{"formula": "cubic tantalum nitride", "measured": "TaN (phase not stated): formation enthalpy = -58.2 kcal/mol, or -1.26 eV/atom (298 K)", "xc": "PBE0", "formation energy per atom [eV per atom]": -0.9}
{"formula": "CsCl-type CsBr", "sg": "Pm-3m", "measured": "Debye temperature = 125 K", "xc": "HSE06", "Debye characteristic temperature [K]": 126}
{"formula": "topaz-OH (Al2SiO4(OH)2)", "sg": "No. 62", "xc": "r2SCAN+rVV10", "atomic volume [Å³/atom]": 8}
{"formula": "MnI2", "sg": "P-3m1", "xc": "LDA", "atomic volume [Å³/atom]": 30}
{"formula": "La10OSe14", "sg": "No. 142", "xc": "vdW-DF-cx", "computed min. direct gap [eV]": 1.51}
{"formula": "layered perovskite distrontium ruthenate", "sg": "No. 139", "xc": "revPBE", "remark": "in its own antiferromagnetic order", "net spin moment [μB per atom]": 0.0}
{"formula": "α-spodumene (LiAlSi2O6)", "measured": "volume = 9.73 Å³/atom (293 K, diffraction)", "xc": "PBE", "atomic volume [Å³/atom]": 10}
{"formula": "Ta2NiS5 (tantalum nickel sulfide)", "sg": "No. 63", "xc": "revPBE", "remark": "it relaxed far from the starting structure", "formation energy per atom [eV per atom]": -0.9}
{"formula": "Ta4AlC3 MAX phase", "measured": "bulk modulus = 261 GPa (powder, anvil cell compression)", "xc": "BLYP", "bulk modulus [GPa]": 217}
{"formula": "Cr2GaC (chromium gallium carbide)", "sg": "No. 194", "xc": "OFR2", "formation energy per atom [eV per atom]": -0.2}
{"formula": "NaCl-type potassium hydride", "xc": "HSE06+D3", "computed electronic band gap [eV]": 4.5}
{"formula": "chalcopyrite ZnSnP2", "sg": "I-42d", "measured": "bulk modulus = 69.4 GPa (chalcopyrite, 298 K)", "xc": "rVV10", "bulk modulus [GPa]": 64}
{"formula": "CrCl2 (chromium(II) chloride)", "sg": "No. 58", "measured": "volume = 23.00 Å³/atom (diffraction)", "xc": "PBE+U", "atomic volume [Å³/atom]": 26}
{"formula": "rhombohedral potassium iodate", "measured": "KIO3 (P1): volume = 17.76 Å³/atom (diffraction)", "xc": "PBE", "atomic volume [Å³/atom]": 19}
{"formula": "monoclinic Cu6Sn5", "measured": "a = 11.022, b = 7.282, c = 9.827 Å (on the paper's own axes)", "xc": "r2SCAN+D3", "unit cell dimension a [Å]": 10.907, "lattice constant b [Å]": 7.223, "unit-cell edge length c [Å]": 9.759, "crystallographic angle β [°]": 98.59}
{"formula": "PtSe2 (platinum diselenide)", "sg": "No. 164", "xc": "HSE06", "remark": "it relaxed far from the starting structure", "formation energy per atom [eV per atom]": -0.5}
{"formula": "zinc-blende GaAs", "sg": "F-43m", "measured": "formation enthalpy = -0.384 eV/atom (zincblende, 298.15 K)", "xc": "LDA", "formation energy per atom [eV per atom]": -0.3}
{"formula": "KNb3O8", "sg": "Cmcm", "xc": "PBEsol", "remark": "the highest polar mode's", "ωTO(Γ) [cm⁻¹]": 976}
{"formula": "MgBr2", "sg": "P-3m1", "measured": "band gap = 8.2 eV", "xc": "MS2", "computed min. direct gap [eV]": 5.41}
{"formula": "CsYCdSe3", "sg": "No. 63", "xc": "BEEF-vdW", "formation energy per atom [eV per atom]": -1.4}
{"formula": "cubic chromium nitride", "measured": "formation enthalpy = -123.5 kJ/mol (fcc, 298 K)", "xc": "SCAN", "formation energy per atom [eV per atom]": -0.9}
{"formula": "orthorhombic molybdenum trioxide", "measured": "formation enthalpy = -181.5 kcal/mol", "xc": "LAK", "formation energy per atom [eV per atom]": -2.1}
{"formula": "K3Ta2AsS11", "sg": "No. 9", "case": "at the r²SCAN equilibrium geometry", "measured": "optical gap = 2.21 eV (powder, electronic absorption spectroscopy)", "xc": "r2SCAN0", "computed electronic band gap [eV]": 3.6}
{"formula": "orthorhombic LaInO3", "sg": "Pnma", "measured": "volume = 13.97 Å³/atom (295 K, diffraction)", "xc": "HSE06", "atomic volume [Å³/atom]": 14}